Computed values

We ran PBE+D3 on B2 CsCl and found that its high-frequency dielectric constant is 2.83. When CsCl (Pm-3m) is measured, the electronic permittivity is 2.63 (290 K).
When TeI4 in I41/amd is calculated with rVV10, the lattice parameter a is 16.952 angstrom and the length of lattice vector c is 11.789 angstrom. In experiments on it, a = 16.12, c = 11.2 Å (tetragonal, X-ray diffraction).
When Sr5Nb4O15 in P-3c1 is calculated with PBE+D3, the calculated band gap is 3.00 eV. As measured, it has a band gap of 4.04 eV (powder, diffuse reflectance onset).
When rocksalt CsF in Fm-3m is calculated with PBE0, the second-order elastic constant C<sub>33</sub> is 40.8 GPa, the second-order elastic constant C<sub>44</sub> is 8.1 GPa and the second-order elastic constant C<sub>66</sub> is 8.1 GPa. As measured, CsF (Fm-3m) has a C44 of 7.03 GPa (NaCl structure).